| crystal | space group | theory | formation energy [eV/atom] | expt. |
|---|---|---|---|---|
| scandium monosulfide | P6₃/mmc | DFT-r2SCAN | -2.2 | ScS (NaCl type, Fm-3m): formation enthalpy -413 kJ/mol (298 K) |
| Pt₃Al | P4/mbm | DFT-PBEsol | -0.7 | formation enthalpy -280 kJ/mol (quoted from the de Boer 1988 and Pretorius 1991 compilations) |
| YBiV2O8 | I-4m2 | r2SCAN+rVV10 | -2.7 | - |
| Pt₁₂GaPbAl₂ | I4/mmm | MACE-MPA-0 (machine-learned potential) | -0.5 | - |